crystal & symmetry & case & method & remark & result & observed \\
\hline
BaTeI & C2/m & $\mathrm{S_{I}}$ defect, 1 in 10 & r2SCAN+D3(BJ) & doubtful: the cells may be in different spin or electronic states, so their differences needn't come from the stated change & calculated largest E$_{g}$ near the Fermi energy 1.109 eV & - \\
RbAg$_{2}$FeV$_{2}$O$_{8}$ & P$\bar{3}$ & - & DFT (r2SCAN) & not the ground state & lattice constant a 5.455 Å; lattice parameter c 7.426 Å & a = 5.483, c = 7.383 Å (293 K, powder X-ray diffraction) \\
Fe$_{5}$Ga$_{2}$Si & I4/mmm & $\mathrm{Hg_{Ga}}$ defect, 25% Hg & DFT (PBEsol) & - & lattice constant a 3.908 Å; lattice parameter c 12.27 Å; average distance from the dopant site to its 14 nearest neighbors 2.732 Å; ΔV/V (per-atom volumes) 7.255 % & - \\
γ-Cu$_{9}$Al$_{4}$ & - & - & hybrid DFT (HSE06) & - & D(E) averaged from about 0.4 eV below to about 0.4 eV above E$_{F}$ 0.142 states/eV per atom & - \\